Sn5GeSi3C3 in Cm, No. 8, (010)-plane biaxial strain: +1% | PBEsol+D3(BJ) | theoretical band gap 0.00 eV
VZnN2 in R-3m, No. 166 | TM | theoretical band gap 0.00 eV
ordered Ba0.5Sr0.5 in P-6m2, No. 187 | LDA | theoretical band gap 0.00 eV
ordered CdS0.6Se0.4 in I-4m2, No. 119, +2% strain along [001], no Poisson relaxation | HSE06 | theoretical band gap 1.66 eV
ordered Sr0.5Ca0.5O in P4/mmm, No. 123, superlattice with a 1 + 1 repeat | RS-DDH | theoretical band gap 5.72 eV
HgAg2GeSe3Te in Cm, No. 8, external pressure of 3 GPa | HSE12 | theoretical band gap 0.83 eV
calcium ferrite-type strontium indate | RS-DDH | theoretical band gap 4.18 eV; vs experiment: band gap = 3.6 eV (tunnel structure)
AuHf in Pmma, No. 51 | r2SCAN | theoretical band gap 0.00 eV
Cd5Rb in P6/mmm, No. 191 | rev-vdW-DF2 | theoretical band gap 0.00 eV
SrAu2Te2 in P-3m1 | rev-vdW-DF2 | theoretical band gap 0.00 eV
ordered Cd0.2Hg0.8S0.4Se0.6 in Imm2, No. 44 | HSE12s+SOC | theoretical band gap 0.33 eV
CuPd2 in I4/mmm, No. 139 | r2SCAN | theoretical band gap 0.00 eV
ScInGa2N4 in P3m1, at 4.5 GPa | CAM-B3LYP | theoretical band gap 5.31 eV
GaTe in R-3m, -0.75% uniaxial strain along [11-20] | TPSS | theoretical band gap 0.25 eV; vs experiment: unstrained GaTe (C2/m): band gap = 1.69 eV (298 K)
ordered Al0.5Ga0.5Te in Cm, No. 8 | HISS+SOC | theoretical band gap 2.14 eV
cubic zinc(II) selenide, -1.5% [001] uniaxial strain | evGW0@PBEsol | theoretical band gap 2.49 eV; vs experiment: unstrained ZnSe (F-43m): band gap = 2.69 eV (direct)
AuCOBr in Pmn21, No. 31, in the CuCOBr lattice | SOGGA11-X | theoretical band gap 5.32 eV
Sc2SSeTe in P21/m, No. 11 | rVV10 | theoretical band gap 0.53 eV
Pd2In in P-1 | PBEsol | theoretical band gap 0.00 eV
LuGe2TaO8 in I-4, No. 82, in the ScGe2TaO8 lattice | r2SCAN | theoretical band gap 4.02 eV
SnPb2MgTe3S in Pm, No. 6 | HSE06 | theoretical band gap 0.54 eV
ordered Hg0.25Mg0.75Te in Amm2, No. 38, -2% [001] uniaxial strain | HSE06 | theoretical band gap 1.72 eV
ordered AgScS1.5Se0.5 in C2, No. 5 | PBEsol | theoretical band gap 1.57 eV
NbHfLaO6 in P-31c, No. 163, (0001)-plane biaxial strain: +1% | HSE12+SOC | theoretical band gap 5.80 eV
ordered Cd0.25Zn0.75Se0.25Te0.25S0.5 in Amm2, No. 38 | evGW0@PBEsol | theoretical band gap 1.75 eV
stannic oxide in Pnma, No. 62 | HSE06 | theoretical band gap 2.82 eV; vs experiment: SnO2 (P42/mnm): band gap = 3.6 eV (300 K, optical)
SnCu2Te3 in Imm2, No. 44, (010)-plane biaxial strain: +2% | HSE06 (remark: doubtful) | theoretical band gap 0.24 eV
C54-titanium disilicide, +1.6% (100) biaxial strain, out-of-plane dimension fixed | HSEsol | theoretical band gap 0.00 eV; vs experiment: unstrained TiSi2 (Fddd): band gap = 0 eV (a metal, no gap)
K2CsSbO4 in I-42m, No. 121, external pressure of 5 GPa | DD-RSH-CAM | theoretical band gap 7.22 eV
yttrium oxyorthogermanate in Cmc21, No. 36, (001)-plane biaxial strain: +1% | SCAN0 | theoretical band gap 4.80 eV
MgLa in Imma, No. 74 | HSE06 | theoretical band gap 0.00 eV; vs experiment: MgLa (Pm-3m): band gap = 0 eV (a metal, no gap)
VTa5C6 in P-3m1, No. 164 | r²SCAN+rVV10 | theoretical band gap 0.00 eV